SevenNet-l3i5 (machine-learned potential) predicts that Sr2PtSO6 in C2/m has a volume of 14.5 Å³ per atom.

GGA-PBE gives TiO2-II in Pbcn a volume of 10.5 Å³ per atom. In experiments on TiO2 (P42/mnm), the volume is 10.39 Å³/atom (300 K, diffraction).

GGA-PBE predicts that GeO2 (germanium oxide) in Cc (+0.75% biaxial strain in the (001) plane) has a volume of 17.1 Å³ per atom. As measured, unstrained GeO2 (P42/mnm) has a volume of 9.22 Å³/atom (diffraction).

GGA-PBE gives ordered Ga0.2Al0.8Sb in R3m a volume of 30.4 Å³ per atom.

rev-vdW-DF2 gives Ge2InSbTe5 in P3m1 (+3% uniaxial strain along [1-100]) a volume of 31.3 Å³ per atom.

DFT-LDA gives Ag2Li4BiSb in P4/nmm (+1% uniaxial strain along [100]) a volume of 16.9 Å³ per atom.

optB86b-vdW predicts that Pt2Al3 in P-3m1 (-0.8% biaxial strain in the (0001) plane) has a volume of 16.0 Å³ per atom.

PET-OMat-S (machine-learned potential) predicts that ordered Ge0.125Si0.875 in Amm2 (at 1.5 GPa) has a volume of 20.4 Å³ per atom.

r²SCAN predicts that GeSi2O6 in C222 has a volume of 14.5 Å³ per atom.

GGA-PBE predicts that TaNbO5 in Pmm2 (+0.5% uniaxial strain along [001]) has a volume of 12.8 Å³ per atom.

PET-OMAD-S (machine-learned potential) gives ordered Ge1.5Si1.5N4 in C2 a volume of 10.4 Å³ per atom.

DFT-LDA gives ZrMoCN in P3m1 (+3% uniaxial strain along [0001]) a volume of 11.2 Å³ per atom.

MACE-MPA-0 (machine-learned potential) gives B3Al2Sb5 in C2 a volume of 22.4 Å³ per atom.

MACE-MPA-0 (machine-learned potential) gives Sr2LaBiO6 in P4/mmm a volume of 17.4 Å³ per atom.

PBE+U predicts that CuNiAsO4 in P2_1/c has a volume of 13.6 Å³ per atom.

GGA-PBEsol predicts that Ti7NbN8 in C2/m (+1% uniaxial strain along [100]) has a volume of 9.5 Å³ per atom.

AM05 gives CaBi2SnO6 in R-3 (-0.75% biaxial strain in the (0001) plane) a volume of 14.9 Å³ per atom.

r²SCAN gives Y2Sc2AlN5 in C2/m a volume of 12.2 Å³ per atom.

GGA-PBEsol gives Ba3FeN3 in P63/m (-1.5% biaxial strain in the (0001) plane) a volume of 21.4 Å³ per atom.

GGA-PBEsol predicts that LuCuNBr in P3m1 has a volume of 17.7 Å³ per atom.

BLYP predicts that LuGa3 in Pm-3m has a volume of 20.2 Å³ per atom. In the lab, LuGa3 (Pm-3m) shows a volume of 18.11 Å³/atom (diffraction).

MACE-MPA-0 (machine-learned potential) predicts that HfZrTiSiO8 in I-4m2 (+1% biaxial strain in the (110) plane) has a volume of 12.0 Å³ per atom.

PET-OMat-S (machine-learned potential) gives La2CoTiO6 in P4/mmm a volume of 12.1 Å³ per atom.

GGA-PBEsol predicts that GaB12C2 in R-3m has a volume of 7.8 Å³ per atom.